Computed values

In experiments on MoO3 (orthorhombic alpha-MoO3, Pnma), a = 13.867, b = 3.695, c = 3.957 Å (powder, the setting, XRD Rietveld refinement, on the paper's own axes). In experiments on unstrained MoO3 (orthorhombic, Pnma), the density is 4.692 g/cm³. At the rev-vdW-DF2 level, alpha-MoO₃ (Pnma, orthorhombic) (-1% [100] uniaxial strain) shows a length of lattice vector a of 14.00 angstrom, a cell length b of 3.707 angstrom, a lattice parameter c of 3.906 angstrom, a mass density of 4.719 g/cm³, a mean nearest-neighbour distance of 1.770 angstrom and a smallest first-neighbour distance of molybdenum of 1.684 angstrom.
At the DFT-PBEsol level, Na2Li3F5 (I4/mmm) (-1.5% biaxial strain in the (001) plane) shows a length of lattice vector a of 3.058 angstrom, a lattice parameter c of 21.19 angstrom, a mass density of 2.712 g/cm³, a mean nearest-neighbour distance of 2.006 angstrom, a smallest first-neighbour distance of sodium of 2.163 angstrom and a longest Na–X distance (X = first-shell neighbor) of 2.410 angstrom.
At the DFT-PBEsol level, MnFeNi₂ (Pmmm, orthorhombic) (biaxially strained by -0.75% in the (010) plane) shows a length of lattice vector a of 2.458 angstrom, a cell length b of 3.560 angstrom, a lattice parameter c of 4.912 angstrom, a mass density of 8.813 g/cm³, a mean nearest-neighbour distance of 2.441 angstrom and a smallest first-neighbour distance of iron of 2.456 angstrom.
At the DFT-PBEsol level, NbWSi₄ (P2₁/m, monoclinic) (biaxially strained by -1.2% in the (001) plane) shows a length of lattice vector a of 4.543 angstrom, a cell length b of 4.514 angstrom, a lattice parameter c of 7.962 angstrom, a mass density of 7.914 g/cm³, a mean nearest-neighbour distance of 2.608 angstrom and a smallest first-neighbour distance of tungsten of 2.609 angstrom.